With vdW-DF3-opt2, we obtain for boron carbide (B₄C) in #8 (remark: in the model cell's axes, which needn't be the real crystal's) an elastic constant C11 of 499 GPa, an elastic constant C12 of 102 GPa, an elastic constant C13 of 96.4 GPa, an elastic constant C33 of 553 GPa, an elastic constant C44 of 202 GPa and an elastic constant C66 of 184 GPa.
Calculations on Ta₄AlC₃ MAX phase with vdW-DF-cx yield a V/N of 12.6 Å^3/atom. Experimentally, it has a volume of 12.64 Å³/atom (293 K, diffraction).
With DFT-r2SCAN, we obtain for rock-salt PbTe in Fm-3m a lattice parameter a of 6.538 Å. In the lab, it shows a = 6.45 Å (cubic NaCl type, 300 K).
Calculations on tantalum nickel sulfide (Ta₂NiS₅) in #63 with r2SCANh yield an E_form of -1.10 eV/atom.